First-principles data

According to r2SCAN, Na2LiP3O9·4H2O [P-1] has a B/G of 1.90, a speed of longitudinal sound waves of 5.01 km/s, a transverse acoustic velocity of 2.79 km/s, a mean acoustic wave velocity of 3.11 km/s, a ΘD of 422 K and a minimum lattice thermal conductivity of 1.2 W/mK.
At the r2SCAN level, Ca2MgAgN [P4/mmm] (remark: metallic, and in good metals electrons carry most of the heat) shows a B/G of 1.81, a speed of longitudinal sound waves of 5.31 km/s, a transverse acoustic velocity of 2.99 km/s, a mean acoustic wave velocity of 3.33 km/s, a ΘD of 362 K and a minimum lattice thermal conductivity of 0.84 W/mK.
At the r2SCAN level, FePd [P4/nmm] (remark: metallic, and in good metals electrons carry most of the heat) shows a B/G of 3.42, a speed of longitudinal sound waves of 4.93 km/s, a transverse acoustic velocity of 2.26 km/s, a mean acoustic wave velocity of 2.55 km/s, a ΘD of 317 K and a minimum lattice thermal conductivity of 0.92 W/mK.
According to r2SCAN, cotunnite HfO2 has a B/G of 2.41, a speed of longitudinal sound waves of 5.76 km/s, a transverse acoustic velocity of 2.98 km/s, a mean acoustic wave velocity of 3.34 km/s, a ΘD of 463 K and a minimum lattice thermal conductivity of 1.4 W/mK. Experimentally, HfO2 (P21/c) has a Debye temperature of 484 K (polycrystal, from elastic constants, from sonic-resonance elastic moduli).
According to r2SCAN, ScMgGa4 [Immm] (remark: metallic, and in good metals electrons carry most of the heat) has a B/G of 1.61, a speed of longitudinal sound waves of 4.98 km/s, a transverse acoustic velocity of 2.90 km/s, a mean acoustic wave velocity of 3.22 km/s, a ΘD of 368 K and a minimum lattice thermal conductivity of 0.88 W/mK.
According to r2SCAN, TiMnPtAl [F-43m] has a B/G of 1.71, a speed of longitudinal sound waves of 6.10 km/s, a transverse acoustic velocity of 3.50 km/s, a mean acoustic wave velocity of 3.88 km/s, a ΘD of 485 K and a minimum lattice thermal conductivity of 1.3 W/mK.
According to r2SCAN, V2Ir3Pt3 [Pm] (remark: metallic, and in good metals electrons carry most of the heat) has a B/G of 2.27, a speed of longitudinal sound waves of 5.09 km/s, a transverse acoustic velocity of 2.68 km/s, a mean acoustic wave velocity of 3.00 km/s, a ΘD of 369 K and a minimum lattice thermal conductivity of 0.99 W/mK.
According to r2SCAN, ScIn3S6 [P21/m] has a B/G of 2.58, a speed of longitudinal sound waves of 4.81 km/s, a transverse acoustic velocity of 2.43 km/s, a mean acoustic wave velocity of 2.72 km/s, a ΘD of 294 K and a minimum lattice thermal conductivity of 0.71 W/mK.
At the r2SCAN level, MgAuF5 [P-1] shows a B/G of 1.71, a speed of longitudinal sound waves of 3.52 km/s, a transverse acoustic velocity of 2.02 km/s, a mean acoustic wave velocity of 2.24 km/s, a ΘD of 280 K and a minimum lattice thermal conductivity of 0.74 W/mK.
At the r2SCAN level, BaMgIn [Pnma] (remark: metallic, and in good metals electrons carry most of the heat) shows a B/G of 1.98, a speed of longitudinal sound waves of 3.15 km/s, a transverse acoustic velocity of 1.73 km/s, a mean acoustic wave velocity of 1.93 km/s, a ΘD of 178 K and a minimum lattice thermal conductivity of 0.35 W/mK.
According to r2SCAN+rVV10, La4B2CI5 [C2/m] (remark: metallic, and in good metals electrons carry most of the heat) has a B/G of 1.92, a speed of longitudinal sound waves of 3.00 km/s, a transverse acoustic velocity of 1.67 km/s, a mean acoustic wave velocity of 1.86 km/s, a ΘD of 174 K and a minimum lattice thermal conductivity of 0.35 W/mK.
According to r2SCAN, Sc3Al3C2O5 [P63/mmc] has a B/G of 1.57, a speed of longitudinal sound waves of 9.89 km/s, a transverse acoustic velocity of 5.80 km/s, a mean acoustic wave velocity of 6.43 km/s, a ΘD of 858 K and a minimum lattice thermal conductivity of 2.4 W/mK.